Relaxed structures from a DFT study of Rh on Hf's site in HfO2 (Pca21)

They can include metastable forms and reference structures, such as a clean host or a free molecule. Learned potentials proposed many of the starting structures, and made any amorphous part.

A periodic cell (Hf63O128Rh, charge +5), relaxed in r2SCAN with forces of up to 0.19 eV/Å left:
192
Lattice="0 10.0601 10.1175 0 10.0601 -10.1175 -10.4923 10.0601 0" pbc="T T T"
O -1.122 10.354 -8.927
O -3.849 14.899 -8.829
O -6.466 15.27 -8.834
O -1.928 12.95 -8.241
O -7.122 17.913 -8.221
Hf -0.165 8.885 -7.583
Hf -5.428 13.909 -7.557
Hf -8.051 16.218 -7.551
Hf -2.825 11.278 -7.545
O -1.407 10.248 -6.374
O -9.257 19.927 -6.396
O -4.038 14.897 -6.307
O -6.661 15.277 -6.31
O -0.705 7.893 -5.814
O -3.35 12.224 -5.759
O -5.974 12.904 -5.774
O -0.713 12.913 -5.758
O -8.587 17.256 -5.769
O -3.353 17.274 -5.79
O -8.557 22.269 -5.774
O -5.94 17.943 -5.738
Hf -2.467 8.898 -5.057
Hf -7.705 13.923 -5.067
Hf -10.333 16.279 -5.051
Hf -10.314 21.288 -5.061
Hf -5.09 11.221 -5.041
Hf -2.459 13.898 -5.034
Hf -5.08 16.252 -5.035
Hf -7.69 18.924 -5.037
O -1.214 5.228 -3.791
O -3.854 9.848 -3.778
O -1.226 10.245 -3.818
O -6.473 10.261 -3.759
O -9.102 14.889 -3.782
O -3.85 14.874 -3.781
O -6.473 15.27 -3.784
O -1.221 15.25 -3.786
O -9.093 19.912 -3.815
O -3.86 19.92 -3.803
O -6.463 20.299 -3.775
O -9.082 24.926 -3.788
O -1.914 7.868 -3.273
O -7.166 12.928 -3.272
O -1.945 17.886 -3.297
O -9.787 22.275 -3.253
O -4.556 12.229 -3.246
O -1.929 12.9 -3.224
O -4.543 17.239 -3.227
O -9.786 17.25 -3.232
O -7.165 17.933 -3.239
O -7.155 22.957 -3.242
Hf -0.159 3.902 -2.573
Hf -7.98 11.289 -2.573
Hf -2.792 6.2 -2.506
Hf -5.45 8.861 -2.509
Hf -0.19 8.886 -2.526
Hf -2.827 11.22 -2.511
Hf -5.418 13.915 -2.526
Hf -0.174 13.892 -2.516
Hf -2.818 16.201 -2.525
Hf -8.037 16.265 -2.521
Hf -5.418 18.935 -2.513
Hf -8.044 21.27 -2.521
O -1.408 5.109 -1.253
O -1.447 10.221 -1.266
O -6.66 15.261 -1.253
O -1.419 15.27 -1.253
O -9.291 19.911 -1.251
O -4.008 19.936 -1.264
O -1.568 20.247 -1.291
O -9.288 24.989 -1.253
O -4.13 9.89 -1.24
O -6.915 10.123 -1.237
O -9.283 14.809 -1.228
O -4.055 14.877 -1.249
O -6.657 20.295 -1.246
O -6.063 12.823 -0.778
O -0.75 17.949 -0.758
O -3.296 22.313 -0.751
O -8.66 27.459 -0.825
O -3.32 7.186 -0.707
O -5.936 7.844 -0.693
O -0.723 7.846 -0.731
O -8.651 12.126 -0.664
O -3.36 12.24 -0.701
O -0.712 12.902 -0.702
O -8.576 17.218 -0.706
O -3.34 17.232 -0.723
O -5.955 17.937 -0.713
O -8.579 22.294 -0.723
O -5.941 22.962 -0.706
O -0.674 2.782 -0.501
Hf -5.063 6.161 0.022
Hf -2.453 8.874 0.028
Hf -7.679 13.948 0.03
Hf -2.454 13.911 0.019
Hf -10.325 16.257 0.023
Hf -5.089 16.254 0.014
Hf -7.697 18.932 0.023
Hf -10.316 21.281 0.021
Hf -5.079 21.272 0.021
Hf -7.703 23.958 0.026
Hf -10.332 26.312 -0.001
Hf -2.506 3.875 0.066
Hf -7.593 8.73 0.143
Hf -5.076 11.243 0.056
Hf -2.528 18.852 0.068
Rh -10.209 11.42 0.284
O -9.057 9.963 1.11
O -1.241 5.247 1.278
O -3.801 9.878 1.286
O -6.401 10.198 1.312
O -1.192 10.243 1.273
O -9.103 14.869 1.289
O -3.839 14.906 1.283
O -6.472 15.246 1.262
O -1.21 15.306 1.278
O -9.063 19.923 1.312
O -3.798 19.958 1.283
O -6.438 20.29 1.285
O -9.095 24.973 1.265
O -9.731 27.387 1.749
O -4.525 7.198 1.805
O -1.908 7.897 1.836
O -4.53 12.245 1.816
O -7.154 12.875 1.777
O -1.914 12.928 1.822
O -9.792 17.251 1.814
O -4.514 17.29 1.786
O -7.153 17.919 1.814
O -1.903 17.98 1.815
O -9.783 22.293 1.827
O -4.541 22.312 1.794
O -7.178 22.969 1.832
O -9.734 12.264 1.924
Hf -2.771 11.238 2.545
Hf -0.179 13.913 2.541
Hf -2.801 16.256 2.55
Hf -0.227 3.933 2.582
Hf -2.808 6.221 2.553
Hf -5.348 8.862 2.587
Hf -0.161 8.886 2.561
Hf -7.939 11.205 2.577
Hf -5.407 13.926 2.559
Hf -8.051 16.26 2.554
Hf -5.429 18.938 2.568
Hf -8.043 21.29 2.578
O -1.419 5.22 3.809
O -4.017 9.885 3.804
O -6.629 10.229 3.826
O -1.407 10.253 3.799
O -9.285 14.888 3.809
O -4.034 14.911 3.806
O -6.66 15.269 3.798
O -1.419 15.275 3.803
O -4.049 19.938 3.807
O -6.679 20.286 3.826
O -9.29 24.963 3.799
O -9.299 19.924 3.889
O -5.965 12.896 4.315
O -8.591 17.259 4.335
O -3.345 17.272 4.336
O -0.717 7.88 4.361
O -3.332 12.235 4.364
O -0.707 12.91 4.359
O -5.974 17.94 4.358
O -8.591 22.28 4.392
Hf -2.469 8.897 5.034
Hf -5.093 11.223 5.058
Hf -7.699 13.901 5.072
Hf -2.459 13.925 5.067
Hf -10.332 16.23 5.05
Hf -5.079 16.269 5.088
Hf -7.716 18.922 5.105
Hf -10.353 21.298 5.104
O -1.237 10.217 6.333
O -3.829 14.898 6.342
O -6.461 15.263 6.331
O -9.084 19.88 6.535
O -9.78 17.198 6.819
O -4.553 12.251 6.853
O -1.874 12.909 6.883
O -4.539 17.256 6.894
O -7.146 17.898 6.851
O -9.765 22.307 6.907
Hf -0.263 8.698 7.489
Hf -2.881 11.284 7.508
Hf -5.436 13.931 7.608
Hf -8.037 16.226 7.578
O -0.142 10.36 8.869
O -4.045 14.892 8.874
O -6.678 15.272 8.87

A periodic cell (Hf63O128Rh, charge +4, atomic moments summing to 1.1 μB), relaxed in r2SCAN:
192
Lattice="0 10.0601 10.1175 0 10.0601 -10.1175 -10.4923 10.0601 0" pbc="T T T"
O -1.158 10.34 -8.905
O -3.844 14.896 -8.834
O -6.464 15.266 -8.836
O -1.928 12.948 -8.248
O -7.122 17.915 -8.227
Hf -0.171 8.895 -7.597
Hf -2.805 11.258 -7.562
Hf -5.423 13.906 -7.561
Hf -8.054 16.221 -7.555
O -1.407 10.244 -6.352
O -9.257 19.92 -6.396
O -4.037 14.896 -6.31
O -6.662 15.273 -6.313
O -0.704 7.89 -5.811
O -3.341 12.222 -5.765
O -5.967 12.904 -5.776
O -0.709 12.913 -5.752
O -8.581 17.253 -5.77
O -3.351 17.271 -5.791
O -8.558 22.266 -5.77
O -5.939 17.944 -5.742
Hf -2.459 8.892 -5.055
Hf -7.705 13.92 -5.065
Hf -10.317 21.277 -5.071
Hf -5.082 11.222 -5.045
Hf -2.458 13.895 -5.04
Hf -10.331 16.283 -5.048
Hf -5.078 16.252 -5.039
Hf -7.693 18.925 -5.043
O -1.207 5.22 -3.79
O -3.851 9.848 -3.78
O -1.22 10.246 -3.805
O -6.47 10.264 -3.764
O -9.092 14.894 -3.784
O -3.845 14.876 -3.782
O -6.466 15.27 -3.786
O -1.219 15.252 -3.786
O -9.093 19.913 -3.815
O -3.861 19.922 -3.805
O -6.465 20.301 -3.779
O -9.082 24.925 -3.791
O -1.913 7.866 -3.268
O -7.161 12.927 -3.271
O -1.948 17.886 -3.302
O -9.788 22.279 -3.254
O -4.548 12.229 -3.247
O -1.924 12.897 -3.225
O -4.544 17.239 -3.23
O -9.785 17.254 -3.236
O -7.166 17.935 -3.241
O -7.165 22.954 -3.243
Hf -0.151 3.892 -2.567
Hf -7.995 11.302 -2.559
Hf -2.791 6.197 -2.505
Hf -5.454 8.863 -2.512
Hf -0.191 8.879 -2.525
Hf -2.824 11.214 -2.512
Hf -5.417 13.914 -2.528
Hf -0.174 13.902 -2.515
Hf -2.818 16.207 -2.522
Hf -8.039 16.263 -2.518
Hf -5.421 18.932 -2.517
Hf -8.047 21.264 -2.521
O -1.414 5.106 -1.253
O -1.448 10.217 -1.259
O -6.662 15.257 -1.253
O -1.424 15.261 -1.256
O -9.294 19.914 -1.254
O -4.019 19.931 -1.267
O -1.584 20.217 -1.304
O -6.662 20.295 -1.251
O -9.292 24.993 -1.254
O -4.127 9.888 -1.243
O -6.904 10.12 -1.245
O -9.284 14.834 -1.241
O -4.057 14.876 -1.25
O -6.05 12.828 -0.779
O -0.755 17.93 -0.762
O -3.306 22.303 -0.752
O -8.656 27.459 -0.826
O -3.319 7.184 -0.704
O -5.935 7.841 -0.691
O -0.723 7.843 -0.73
O -8.633 12.141 -0.659
O -3.357 12.236 -0.703
O -0.716 12.899 -0.708
O -8.577 17.232 -0.705
O -3.348 17.23 -0.722
O -5.96 17.936 -0.716
O -8.588 22.293 -0.727
O -5.952 22.968 -0.707
O -0.665 2.782 -0.529
Hf -5.062 6.16 0.023
Hf -2.453 8.869 0.029
Hf -5.079 11.242 0.049
Hf -7.69 13.937 0.026
Hf -2.458 13.911 0.015
Hf -10.322 16.252 0.019
Hf -5.092 16.255 0.014
Hf -7.698 18.934 0.023
Hf -10.32 21.28 0.017
Hf -5.076 21.281 0.014
Hf -7.704 23.956 0.02
Hf -10.334 26.322 0.002
Hf -2.504 3.855 0.06
Hf -7.595 8.737 0.136
Hf -2.518 18.856 0.065
Rh -10.222 11.417 0.275
O -9.074 9.952 1.102
O -1.234 5.241 1.276
O -3.805 9.874 1.284
O -6.406 10.203 1.306
O -1.193 10.243 1.274
O -9.098 14.873 1.282
O -3.839 14.901 1.281
O -6.471 15.249 1.263
O -1.212 15.301 1.275
O -9.068 19.924 1.308
O -3.81 19.947 1.278
O -6.442 20.295 1.28
O -9.093 24.97 1.267
O -4.524 7.196 1.807
O -1.908 7.895 1.835
O -4.524 12.243 1.813
O -7.141 12.882 1.785
O -1.91 12.921 1.817
O -9.79 17.252 1.815
O -4.521 17.282 1.791
O -7.154 17.923 1.813
O -1.905 17.972 1.819
O -9.784 22.297 1.82
O -4.534 22.309 1.792
O -7.176 22.964 1.827
O -9.734 27.383 1.752
O -9.747 12.244 1.954
Hf -2.801 6.213 2.549
Hf -2.771 11.231 2.544
Hf -0.178 13.92 2.54
Hf -8.049 16.261 2.548
Hf -0.217 3.915 2.573
Hf -5.354 8.862 2.583
Hf -0.161 8.883 2.561
Hf -7.958 11.212 2.562
Hf -5.41 13.927 2.554
Hf -2.805 16.258 2.551
Hf -5.426 18.941 2.56
Hf -8.04 21.286 2.574
O -1.417 5.213 3.807
O -4.019 9.883 3.801
O -6.634 10.232 3.819
O -1.409 10.248 3.796
O -9.282 14.886 3.805
O -4.035 14.909 3.807
O -6.66 15.27 3.797
O -1.419 15.273 3.801
O -4.044 19.935 3.803
O -6.674 20.287 3.821
O -9.291 24.964 3.799
O -9.297 19.925 3.887
O -5.963 12.899 4.321
O -8.589 17.259 4.335
O -3.344 17.269 4.339
O -0.717 7.876 4.358
O -3.332 12.233 4.36
O -0.71 12.908 4.351
O -5.972 17.943 4.356
O -8.585 22.282 4.375
Hf -2.468 8.897 5.034
Hf -10.332 16.229 5.046
Hf -5.095 11.223 5.055
Hf -7.7 13.903 5.065
Hf -2.458 13.923 5.067
Hf -5.078 16.271 5.088
Hf -7.714 18.927 5.106
Hf -10.344 21.306 5.108
O -1.235 10.216 6.324
O -3.826 14.897 6.342
O -6.462 15.257 6.331
O -9.08 19.883 6.535
O -9.783 17.198 6.818
O -7.146 17.898 6.848
O -4.561 12.251 6.85
O -1.881 12.906 6.883
O -4.54 17.253 6.897
O -9.762 22.317 6.882
Hf -0.267 8.703 7.496
Hf -2.88 11.281 7.517
Hf -5.434 13.93 7.613
Hf -8.04 16.231 7.576
O -0.146 10.365 8.84
O -4.049 14.892 8.872
O -6.682 15.275 8.868

A periodic cell (Hf63O128Rh, charge -5), relaxed in r2SCAN:
192
Lattice="0 10.0601 10.1175 0 10.0601 -10.1175 -10.4923 10.0601 0" pbc="T T T"
O -3.861 14.927 -8.858
O -6.461 15.284 -8.873
O -1.379 10.193 -8.819
O -9.059 19.695 -8.734
O -7.125 17.907 -8.298
O -1.964 12.974 -8.243
Hf -0.181 8.956 -7.646
Hf -2.765 11.209 -7.637
Hf -5.412 13.93 -7.617
Hf -8.061 16.287 -7.582
O -10.038 22.004 -7.568
O -1.41 10.262 -6.306
O -4.038 14.91 -6.334
O -6.66 15.278 -6.337
O -9.255 19.86 -6.259
O -0.711 7.887 -5.759
O -5.932 12.92 -5.834
O -8.55 17.245 -5.76
O -3.329 17.268 -5.789
O -5.951 17.951 -5.77
O -3.307 12.237 -5.744
O -0.697 13.03 -5.606
O -8.472 22.237 -5.576
Hf -2.427 8.901 -5.061
Hf -5.062 11.265 -5.065
Hf -7.695 13.915 -5.069
Hf -5.076 16.267 -5.059
Hf -7.707 18.965 -5.064
Hf -10.294 21.337 -5.131
Hf -2.458 13.94 -5.05
Hf -10.316 16.271 -5.035
O -1.17 5.197 -3.782
O -3.821 9.893 -3.806
O -6.437 10.222 -3.839
O -1.199 10.284 -3.812
O -9.004 14.94 -3.795
O -3.835 14.933 -3.79
O -6.433 15.278 -3.802
O -1.212 15.302 -3.792
O -9.085 19.952 -3.784
O -3.825 19.955 -3.795
O -6.462 20.333 -3.801
O -9.076 24.985 -3.783
O -7.096 12.867 -3.375
O -9.795 17.308 -3.266
O -4.556 17.292 -3.259
O -1.922 17.919 -3.299
O -1.922 7.909 -3.243
O -4.549 12.247 -3.235
O -1.959 12.966 -3.195
O -7.179 17.968 -3.235
O -9.825 22.301 -3.209
O -7.184 23.032 -3.189
Hf -0.171 8.924 -2.554
Hf -8.113 11.231 -2.579
Hf -8.072 21.33 -2.552
Hf -2.772 6.202 -2.524
Hf -5.429 8.904 -2.533
Hf -2.805 11.259 -2.545
Hf -5.488 13.92 -2.493
Hf -0.189 13.936 -2.537
Hf -8.054 16.276 -2.489
Hf -2.811 16.291 -2.521
Hf -5.439 18.966 -2.528
Hf -0.09 3.732 -2.417
O -1.586 20.127 -1.405
O -4.038 9.883 -1.281
O -6.636 10.34 -1.299
O -1.434 10.285 -1.283
O -8.732 12.646 -1.289
O -4.065 14.891 -1.259
O -9.386 15.084 -1.27
O -6.674 15.308 -1.272
O -1.44 15.289 -1.271
O -9.312 19.975 -1.285
O -4.131 19.965 -1.265
O -6.709 20.335 -1.281
O -9.308 24.971 -1.262
O -1.456 5.295 -1.237
O -0.916 2.839 -0.879
O -3.35 7.24 -0.732
O -5.972 7.921 -0.745
O -0.717 7.951 -0.724
O -3.353 12.243 -0.72
O -6.017 12.92 -0.663
O -0.723 12.941 -0.719
O -8.601 17.346 -0.721
O -3.362 17.265 -0.731
O -0.705 17.928 -0.71
O -5.97 17.968 -0.71
O -8.59 22.316 -0.717
O -3.4 22.308 -0.72
O -5.974 23.008 -0.723
O -8.567 27.298 -0.67
Hf -2.41 3.842 -0.001
Hf -5.091 6.241 0
Hf -2.466 8.913 -0.019
Hf -7.767 8.974 -0.025
Hf -5.101 11.241 -0.017
Hf -2.472 13.932 -0.014
Hf -10.36 16.321 0.027
Hf -5.113 16.257 -0.006
Hf -7.716 18.982 -0.012
Hf -2.455 18.982 0.012
Hf -10.338 21.318 -0.02
Hf -5.106 21.316 -0.008
Hf -7.706 24.007 -0.016
Hf -10.327 26.343 0.029
Hf -7.826 13.803 0.185
Rh -9.649 12.181 0.528
O -6.46 10.24 1.23
O -1.231 10.273 1.236
O -3.918 19.916 1.245
O -9.102 19.964 1.223
O -1.226 5.239 1.26
O -3.845 9.888 1.251
O -3.836 14.914 1.26
O -9.063 15.073 1.306
O -6.446 15.302 1.3
O -1.223 15.255 1.25
O -6.488 20.338 1.252
O -9.077 24.946 1.267
O -4.53 7.226 1.797
O -1.927 7.893 1.778
O -4.568 12.245 1.813
O -1.94 12.918 1.781
O -9.782 17.335 1.836
O -4.559 17.266 1.821
O -1.903 17.884 1.792
O -7.172 17.989 1.807
O -9.804 22.304 1.785
O -4.545 22.296 1.803
O -7.161 22.989 1.774
O -9.829 27.261 1.861
O -7.159 12.995 2.058
Hf -0.147 3.807 2.536
Hf -2.794 6.197 2.512
Hf -5.446 8.898 2.524
Hf -0.198 8.911 2.505
Hf -8.136 11.219 2.506
Hf -2.824 11.251 2.52
Hf -0.179 13.93 2.518
Hf -2.8 16.271 2.532
Hf -5.419 18.971 2.511
Hf -8.043 21.311 2.492
Hf -5.41 13.942 2.566
Hf -8.019 16.307 2.559
O -9.274 19.93 3.723
O -1.41 5.251 3.787
O -4.035 9.877 3.785
O -6.632 10.248 3.778
O -1.437 10.245 3.753
O -9.258 14.893 3.812
O -4.029 14.926 3.811
O -6.637 15.324 3.821
O -1.415 15.289 3.786
O -4.032 19.948 3.779
O -6.659 20.327 3.767
O -9.304 24.954 3.801
O -8.568 22.311 4.249
O -0.701 7.9 4.316
O -3.334 12.246 4.316
O -0.736 12.902 4.253
O -3.33 17.285 4.338
O -5.947 17.961 4.325
O -5.894 12.979 4.433
O -8.578 17.273 4.369
Hf -7.69 18.969 5.042
Hf -10.336 21.281 4.976
Hf -2.447 8.889 5.067
Hf -5.074 11.242 5.055
Hf -7.679 13.93 5.078
Hf -2.421 13.921 5.07
Hf -10.327 16.274 5.066
Hf -5.067 16.285 5.069
O -9.095 19.949 6.222
O -1.189 10.247 6.264
O -3.814 14.924 6.323
O -6.444 15.304 6.336
O -9.794 22.315 6.633
O -1.918 12.893 6.788
O -4.563 12.252 6.869
O -9.805 17.279 6.887
O -4.543 17.29 6.864
O -7.173 17.958 6.854
Hf -0.174 8.951 7.648
Hf -2.783 11.262 7.617
Hf -5.418 13.935 7.592
Hf -8.07 16.303 7.608
O -9.129 19.829 8.726
O -4.059 14.936 8.845
O -6.674 15.307 8.848

A periodic cell (Hf63O128Rh, charge -4, atomic moments summing to 1 μB), relaxed in r2SCAN:
192
Lattice="0 10.0601 10.1175 0 10.0601 -10.1175 -10.4923 10.0601 0" pbc="T T T"
O -3.845 14.875 -8.886
O -6.462 15.27 -8.87
O -1.389 10.225 -8.802
O -9.034 19.843 -8.765
O -7.139 17.92 -8.284
O -2.037 12.991 -8.062
Hf -0.176 8.977 -7.66
Hf -2.824 11.182 -7.582
Hf -5.414 13.916 -7.605
Hf -8.051 16.273 -7.591
O -1.404 10.273 -6.297
O -4.045 14.904 -6.336
O -6.666 15.268 -6.334
O -9.276 19.882 -6.273
O -0.707 7.906 -5.776
O -5.939 12.918 -5.785
O -8.556 17.251 -5.765
O -3.339 17.279 -5.782
O -5.955 17.941 -5.769
O -3.325 12.2 -5.695
O -0.685 12.989 -5.621
O -8.49 22.221 -5.596
Hf -2.432 8.882 -5.054
Hf -7.695 13.901 -5.062
Hf -2.455 13.909 -5.05
Hf -10.317 16.291 -5.089
Hf -5.068 16.267 -5.057
Hf -10.303 21.312 -5.075
Hf -5.077 11.238 -5.044
Hf -7.701 18.947 -5.044
O -1.219 5.244 -3.831
O -3.823 9.87 -3.794
O -6.441 10.216 -3.804
O -1.2 10.253 -3.789
O -9.052 14.942 -3.837
O -3.837 14.913 -3.798
O -6.449 15.287 -3.795
O -1.213 15.273 -3.785
O -9.078 19.929 -3.774
O -3.794 19.974 -3.768
O -6.443 20.32 -3.786
O -9.082 24.964 -3.776
O -7.137 12.897 -3.297
O -9.796 17.277 -3.266
O -4.549 17.284 -3.255
O -1.907 17.897 -3.301
O -1.927 7.888 -3.239
O -4.556 12.22 -3.22
O -1.955 12.935 -3.199
O -7.172 17.958 -3.236
O -9.819 22.276 -3.195
O -7.173 22.994 -3.212
Hf -0.212 3.85 -2.615
Hf -2.802 6.181 -2.522
Hf -5.424 8.881 -2.52
Hf -0.18 8.886 -2.531
Hf -8.104 11.221 -2.497
Hf -2.801 11.228 -2.532
Hf -5.452 13.905 -2.521
Hf -0.191 13.917 -2.526
Hf -8.051 16.265 -2.539
Hf -2.804 16.275 -2.526
Hf -5.4 18.977 -2.516
Hf -8.06 21.305 -2.535
O -1.597 20.075 -1.386
O -1.111 2.604 -1.311
O -1.398 5.199 -1.254
O -4.028 9.859 -1.269
O -1.426 10.245 -1.268
O -6.61 10.295 -1.269
O -9.329 14.923 -1.31
O -4.066 14.898 -1.272
O -6.7 15.273 -1.268
O -1.441 15.267 -1.274
O -9.309 19.929 -1.268
O -6.715 20.301 -1.266
O -9.309 24.947 -1.26
O -4.131 19.983 -1.237
O -8.572 12.32 -0.868
O -3.332 7.205 -0.727
O -5.96 7.882 -0.739
O -0.715 7.884 -0.716
O -3.337 12.22 -0.719
O -5.953 12.939 -0.699
O -0.72 12.916 -0.713
O -8.603 17.265 -0.734
O -3.36 17.262 -0.73
O -5.975 17.943 -0.717
O -0.71 17.909 -0.692
O -8.587 22.287 -0.715
O -5.979 22.984 -0.727
O -8.551 27.263 -0.659
O -3.41 22.293 -0.578
Hf -5.076 6.188 -0.011
Hf -7.749 8.936 -0.013
Hf -2.46 8.882 0.001
Hf -5.093 11.232 -0.018
Hf -7.779 13.887 0.007
Hf -2.471 13.915 -0.014
Hf -10.34 16.238 0
Hf -5.099 16.253 -0.004
Hf -7.729 18.937 -0.011
Hf -2.478 18.968 0.028
Hf -10.336 21.291 -0.012
Hf -5.137 21.296 0.026
Hf -7.709 23.98 -0.009
Hf -10.323 26.331 0.024
Hf -2.272 3.746 0.09
Rh -0.024 2.251 0.385
O -3.845 14.897 1.244
O -1.223 15.254 1.239
O -9.107 19.929 1.24
O -1.256 5.301 1.293
O -3.846 9.868 1.258
O -6.448 10.233 1.255
O -1.225 10.256 1.252
O -9.066 14.979 1.282
O -6.456 15.276 1.274
O -3.939 19.886 1.273
O -6.519 20.301 1.267
O -9.077 24.95 1.264
O -4.54 7.196 1.795
O -1.946 7.905 1.813
O -4.572 12.234 1.793
O -7.221 12.898 1.808
O -1.943 12.912 1.787
O -9.795 17.288 1.812
O -4.565 17.254 1.809
O -7.18 17.945 1.8
O -1.903 17.901 1.808
O -9.798 22.292 1.776
O -7.171 22.972 1.788
O -9.806 27.307 1.84
O -4.597 22.244 1.872
O -9.819 12.143 2.347
Hf -2.812 6.189 2.515
Hf -5.43 8.875 2.531
Hf -0.198 8.884 2.525
Hf -2.82 11.232 2.517
Hf -5.458 13.902 2.523
Hf -0.172 13.919 2.499
Hf -2.811 16.272 2.508
Hf -5.444 18.948 2.522
Hf -8.061 21.291 2.507
Hf -0.19 3.87 2.571
Hf -8.062 11.172 2.555
Hf -8.047 16.276 2.554
O -1.413 15.306 3.749
O -1.426 5.247 3.815
O -4.052 9.881 3.799
O -6.652 10.228 3.804
O -1.444 10.253 3.78
O -9.275 14.91 3.821
O -4.071 14.917 3.755
O -6.672 15.274 3.797
O -9.3 19.945 3.753
O -4.042 19.916 3.8
O -6.671 20.312 3.787
O -9.304 24.966 3.775
O -0.715 12.921 4.242
O -0.703 7.896 4.326
O -3.367 12.259 4.267
O -3.33 17.264 4.332
O -5.961 17.941 4.327
O -8.572 22.312 4.271
O -5.944 12.923 4.354
O -8.586 17.277 4.356
Hf -2.47 13.937 4.964
Hf -10.338 21.302 5.029
Hf -2.451 8.904 5.1
Hf -5.04 11.239 5.095
Hf -7.7 13.912 5.086
Hf -10.336 16.282 5.087
Hf -5.079 16.267 5.052
Hf -7.706 18.965 5.067
O -1.155 10.249 6.303
O -3.826 14.917 6.277
O -6.453 15.286 6.32
O -9.08 19.974 6.251
O -1.933 12.904 6.598
O -9.747 22.357 6.732
O -4.522 12.262 6.899
O -9.795 17.266 6.892
O -4.536 17.267 6.855
O -7.168 17.938 6.859
Hf -5.42 13.932 7.591
Hf -8.065 16.283 7.613
Hf -0.173 8.932 7.665
Hf -2.686 11.384 7.734
O -9.11 19.752 8.733
O -4.071 14.944 8.795
O -6.681 15.274 8.846

A periodic cell (Hf31O64Rh, charge +5), relaxed in HSE06 with forces of up to 0.16 eV/Å left:
96
Lattice="10.4923 0 0 5.2462 -10.0601 0 5.2462 0 -10.1175" pbc="T T T"
Hf 15.967 -8.873 -10.069
Hf 13.357 -6.171 -10.088
Hf 13.181 -1.336 -10.072
Hf 18.434 -6.167 -10.038
Hf 8.206 -1.324 -9.976
Rh 10.787 -8.677 -9.839
O 20.043 -9.729 -8.973
O 6.755 -0.076 -9.044
O 14.507 -4.835 -8.878
O 14.685 -9.934 -8.814
O 11.885 -5.26 -8.838
O 17.109 -5.176 -8.843
O 9.241 -4.798 -8.848
O 12.076 -0.117 -8.781
O 6.038 -2.791 -8.389
O 11.279 -2.819 -8.411
O 16.477 -7.822 -8.341
O 8.57 -7.16 -8.257
O 13.853 -7.225 -8.343
O 13.887 -2.149 -8.342
O 11.268 -7.862 -8.236
O 8.657 -2.165 -8.189
Hf 13.095 -8.925 -7.568
Hf 15.568 -6.174 -7.551
Hf 12.951 -3.858 -7.582
Hf 5.122 -1.203 -7.575
Hf 18.157 -8.773 -7.452
Hf 10.286 -6.113 -7.546
Hf 7.692 -3.852 -7.546
Hf 10.447 -1.206 -7.481
O 9.112 -9.867 -6.414
O 6.519 -0.188 -6.425
O 14.381 -9.875 -6.287
O 6.476 -5.205 -6.32
O 11.734 -5.21 -6.324
O 9.115 -4.812 -6.322
O 14.338 -4.84 -6.332
O 11.718 -0.141 -6.195
O 12.387 -2.807 -5.86
O 12.433 -7.911 -5.803
O 9.766 -7.199 -5.81
O 15.044 -7.212 -5.772
O 7.142 -2.855 -5.785
O 4.544 -2.147 -5.822
O 7.132 -7.876 -5.679
O 9.815 -2.159 -5.71
Hf 10.675 -8.892 -5.14
Hf 8.057 -6.175 -5.064
Hf 13.286 -6.215 -5.067
Hf 10.689 -3.877 -5.065
Hf 5.401 -3.832 -5.053
Hf 8.029 -1.176 -5.08
Hf 13.289 -1.171 -5.045
Hf 15.863 -8.877 -4.947
O 9.268 -9.842 -3.834
O 6.622 -5.252 -3.802
O 11.922 -5.247 -3.78
O 9.279 -4.846 -3.803
O 14.518 -4.844 -3.811
O 6.6 -0.213 -3.844
O 14.478 -9.91 -3.75
O 11.911 -0.241 -3.581
O 11.183 -7.874 -3.323
O 8.591 -7.166 -3.265
O 13.883 -7.242 -3.259
O 11.24 -2.929 -3.288
O 3.369 -2.22 -3.326
O 8.56 -2.236 -3.293
O 5.959 -2.897 -3.23
O 5.993 -7.903 -3.138
Hf 7.821 -8.848 -2.597
Hf 12.827 -8.84 -2.622
Hf 5.093 -6.166 -2.617
Hf 7.697 -3.916 -2.56
Hf 10.255 -1.361 -2.638
Hf 10.346 -6.174 -2.537
Hf 12.986 -3.878 -2.532
Hf 5.051 -1.21 -2.543
O 8.915 -10.012 -1.272
O 3.851 -4.997 -1.259
O 9.114 -4.847 -1.269
O 14.193 -9.867 -1.233
O 15.537 -9.72 -1.234
O 6.489 -5.402 -1.244
O 11.704 -5.173 -1.236
O 6.444 -0.196 -1.249
O 12.425 -7.835 -0.784
O 9.697 -7.31 -0.8
O 1.862 -2.72 -0.826
O 4.567 -2.285 -0.752
O 9.744 -2.125 -0.771
O 7.173 -2.979 -0.742
O 7.093 -8.114 -0.606
O 4.643 -7.289 -0.389
Hf 5.433 -3.96 -0.007
Hf 10.662 -3.811 -0.019
